Computed values

| Crystal | Space group | Case | experimental value | Functional | Result |
|---|---|---|---|---|---|
| GaAlNAs | P3m1, no. 156 | neutral vacancy on the aluminum sublattice (VAl), 36-atom supercell, elemental reference states | - | DFT-PBE | defect formation enthalpy ΔHf 0.42 eV |
| LaZn3Si2 | P6/mmm, no. 191 | - | - | DFT-PBEsol | a-axis lattice constant 5.545 Å; lattice parameter c 3.956 Å |
| HfTiSiGe | Pm, no. 6 | - | - | DFT-PBEsol | formation enthalpy -0.78 eV atom⁻¹ |
| GaAlO3 | R3c | (11-20) surface, 4.9 Å film | GaAlO3 (alloy, R-3c): band gap 6.45 eV (film, XPS energy-loss onset) | HSE06@PBE | calculated min. direct gap 3.702 eV |
| Cd3SSe2 | Immm, no. 71 | (001) face, thickness t = 5.9 Å | - | DFT (LDA) | calculated E_gap 0.00 eV |
| In2Al2AsSb3 | Pm, no. 6 | germanium on the arsenic site (GeAs) (site 1 of 2), on 1 of 4 sublattice sites | - | DFT-r2SCAN | substitution energy 1.35 eV |
| TiNbO4 | Cmmm, no. 65 | - | - | DFT-PBEsol | V/N 11.0 Å³ per atom |
| delafossite LaCuO2 | - | nickel on the copper site (NiCu), on 1 of 8 sublattice sites | - | DFT-PBEsol | net magnetic moment of the simulation cell (spin only) 1 Bohr magnetons; maximum local spin moment 0.836 Bohr magnetons |
| ferroelectric LiTaO3 | R3c, no. 161 | - | volume 10.56 Å³/atom (diffraction) | SevenNet-l3i5 (machine-learned potential) | V/N 10.9 Å³ per atom |
| InAl2N3 | P3m1, no. 156 | (11-20) face, thickness t = 6.5 Å | - | DFT-PBE | ionization energy 5.33 eV |
| AuBiTe4 | P2/m | (100) surface, 11.7 Å film | - | DFT-PBE | density of states N(E) averaged over approximately EF ± 0.2 eV 0.477 states/eV per atom |
| ThNi2Ge2 | I4/mmm | Sb substituting for Ge, under +0.75% of biaxial strain in the (001) plane (on the ordered crystal's own axes), 5.56% Sb | - | DFT-PBEsol | density of states N(E) averaged over approximately EF ± 0.4 eV 0.625 states/eV per atom |